Simulation summary

Calculations on neutral Au on the Zn site in Mg3Au2Zn2 intermetallic in Cmmm, no. 65 (supercell of 28 atoms) with MS1 (remark: doubtful) yield a density of states within about 0.4 eV of the Fermi energy of 0.260 states/eV per atom.
With PBEsol, we obtain for YSc2InN4 in Imma an atomic volume of 12.3 Å^3/atom.
With r2SCAN, we obtain for Ta at the Zr position (next to 12 Mn and 4 Zr) in Zr3Mn8Al intermetallic in P3m1, no. 156 (1/9 substitution) (remark: doubtful) a density of states within about 0.4 eV of the Fermi energy of 0.910 states/eV per atom, a spin polarization ratio near the Fermi energy of -0.89 %, a M_tot per cell of 2.671 μB and a highest spin magnetic moment among all atomic sites of 2.392 μB.
With HSE06, we obtain for the (010) surface of Al2NP in Cm (8.7 Å film) a surface energy of 0.93 J/m².
With PBEsol, we obtain for a (1 1 0) slab of Sc2RuCo intermetallic in Fm-3m, no. 225 (6.6 Å thick) a surface energy of 2.14 J/m².
With MS-B86bl, we obtain for neutral Ge on the Ga site in Ca3Pd2Ga3Ge (calcium palladium gallium germanide) in P31m, no. 157 (supercell of 27 atoms) a density of states within about 0.4 eV of the Fermi energy of 0.379 states/eV per atom.
Calculations on a (0 1 0) slab of Fe4Ni5 intermetallic in Immm, no. 71 (17.6 Å thick) with r2SCAN (remark: doubtful: a label or description may not fit the structure that was computed) yield a surface energy of 2.58 J/m².
With r2SCAN, we obtain for Cr at the W position in Hf2Ta2WC5 (hafnium tantalum tungsten carbide) in R-3m, no. 166 (1/4 substitution) an a-axis length of 3.196 Å, a c-axis lattice parameter of 38.72 Å, a mean dopant–neighbour distance over the 6 closest atoms of 2.177 Å and a change in cell volume per atom of -0.287 %.
With r2SCAN, we obtain for chalcopyrite CdGeAs2 an a-axis length of 5.984 Å and a c-axis lattice parameter of 11.31 Å. Measurements on it find a = 5.93, c = 11.22 Å (experimental value quoted from earlier work).
Calculations on Sn at the Ga position (12-fold site) in Y4PtGa12 intermetallic in Im-3m, no. 229 (1/24 substitution) with HSE06 (remark: doubtful) yield a density of states within about 0.4 eV of the Fermi energy of 0.249 states/eV per atom.
With PBEsol+SOC, we obtain for a (0 1 0) slab of UWC2 (uranium tungsten carbide) in Pnma, no. 62 (8.0 Å thick) (remark: doubtful: it includes the strain energy of another functional's geometry) a surface energy of 3.31 J/m².
Calculations on a (1 0 0) slab of RhCo5Ni2 intermetallic in Pmmn, no. 59 (10.1 Å thick) with vdW-DF2 yield a magnetic moment per atom of 1.36 Bohr magnetons per atom.
With OFR2, we obtain for a neutral Zr vacancy (site 1 of 2) in ordered Zr0.75Ti0.25N in Cmmm, no. 65 (supercell of 32 atoms) a density of states within about 0.4 eV of the Fermi energy of 0.336 states/eV per atom.
Calculations on MoSn2O6 (molybdenum tin oxide) in P4_2/mnm, no. 136 with r2SCAN yield an E_form of -1.88 eV/atom.
With r2SCAN, we obtain for SrBaCaNSb in Pmmm a crystal density of 4.702 g/cm^3, a mean nearest-neighbour distance of 2.779 Å, a mean bond length at the Ca site for 2-fold coordination of 2.461 Å and a mean bond length at the Ba site for 2-fold coordination of 2.724 Å.
Calculations on neutral Ga on the Co site in Mg2Co3Ga intermetallic in R-3m, no. 166 (24-atom supercell, elemental reference states) with PET-OMat-S (machine-learned potential) yield an E_f of -0.41 eV.
With mTASK, we obtain for ZrTa5C6 in Cmmm a calculated electronic band gap of 0.00 eV.
With SevenNet-l3i5 (machine-learned potential), we obtain for As at the Sn position (site 3 of 4) in MgLa2Sn9 intermetallic in P4/mmm, no. 123 (1/18 substitution) a ΔE_sub of -0.10 eV.
Calculations on neutral interstitial H in CsK2ScP2O8 in P-3m1, no. 164 (supercell of 28 atoms) with PBEsol (remark: doubtful) yield a M_tot per cell of 0.122 μB and a highest spin magnetic moment among all atomic sites of 0.332 μB.
With r2SCAN, we obtain for a (0 0 1) slab of KScTi2O6 (potassium scandium titanium oxide) in C2/c, no. 15 (11.7 Å thick) an IP of 6.26 eV.
Calculations on As at the Te position (site 5 of 6) in a sheet of Bi2SbGaTe6 (1/12 substitution) with HSE06 (remark: doubtful: the cells may differ in a second way, such as a distortion that only some of them made, so their differences needn't come from the stated change) yield a calculated widest DOS gap near the Fermi level EF of 0.851 eV.
With r2SCAN, we obtain for a neutral Ti vacancy (7-fold site) in Ti4Ir2Co intermetallic in R-3m, no. 166 (supercell of 28 atoms) (remark: doubtful) a M_tot per cell of 1.497 μB.
Calculations on the (100) surface of Mg4ZnSe5 in I-4m2 (6.2 Å film) with PBEsol yield an IP of 5.85 eV.
With LDA, we obtain for Co at the Si position (site 3 of 6) in GeSi3C in R3m, no. 160 (1/18 substitution) (remark: doubtful: it includes the strain energy of another functional's geometry) a ΔE_sub of -0.31 eV.